When tetragonal CaSnS₂ (P4/mmm, #123) is calculated with RPA@r²SCAN (remark: doubtful: it includes the strain energy of another functional's geometry), the energy of formation is -1.5 eV per atom.

When monoclinic BaSiP₂O₈ (C2/m, #12) is calculated with RPA@r²SCAN, the energy of formation is -2.8 eV per atom.

We ran r²SCAN+D3(BJ) on monoclinic C₁₃H₉BrN₂O₂S (P2₁/c, #14) and found that its energy of formation is -0.1 eV per atom.

When SrTiO3 (Amm2) is calculated with PBEsol, the energy of formation is -3.3 eV per atom. In the lab, SrTiO3 (perovskite, Pm-3m) shows a formation enthalpy of -1653 kJ/mol (galvanic cell measurements).

When monoclinic PtNi₃Ge₂Si₂ (Pm, #6) is calculated with rSCAN (remark: doubtful: it includes the strain energy of another functional's geometry), the energy of formation is -0.4 eV per atom.

We ran rMS-RPBEl on Nb2CoZn (P4/mmm) and found that its energy of formation is -0.1 eV per atom.

We ran PBEsol on orthorhombic RuPd₄CoSi₃ (Amm2, #38) and found that its energy of formation is -0.6 eV per atom.

When chalcopyrite CuGaS2 (I-42d) is calculated with vdW-DF3-opt2, the energy of formation is -0.7 eV per atom.